tetragonal Sc2Zr2Cd [I4/mmm] | rev-vdW-DF2 | volume 22.3 Å³ per atom
monoclinic IrSnS [P2_1/c] | DFT-PBEsol | volume 18.5 Å³ per atom
orthorhombic HfW2C2 [Immm] | hybrid DFT (HSE06) | volume 12.8 Å³ per atom
trigonal Ta2NbSiC4 [P3m1] | OFR2 | volume 13.2 Å³ per atom
rhombohedral BaCaBiTaO6 [R3] | SOGGA11-X | volume 15.3 Å³ per atom
stannite-type Cu2ZnSiTe4, under an applied pressure of 6 GPa | DFT (LDA) | volume 23.2 Å³ per atom
orthorhombic magnesium metasilicate [Ibam] | DFT-PBEsol | volume 14.1 Å³ per atom; vs measured: MgSiO3 (Pbca): volume 10.41 Å³/atom (diffraction)
orthorhombic HfPt2 [Fmmm] | MACE-MPA-0 (machine-learned potential) | volume 17.6 Å³ per atom
MgCaSe2 [R3m] | DFT-PBEsol | volume 30.1 Å³ per atom
monoclinic ordered CdS0.75Te0.25 [Cm], -1% strain applied along the [100] axis | HSEsol+SOC | volume 26.6 Å³ per atom
TiAl2 [Pmmn] | DFT (r2SCAN) | volume 16.4 Å³ per atom; vs measured: TiAl2 (Cmmm): volume 16.09 Å³/atom (diffraction)
cubic ScNiCuZn [F-43m] | DFT (LDA) | volume 13.2 Å³ per atom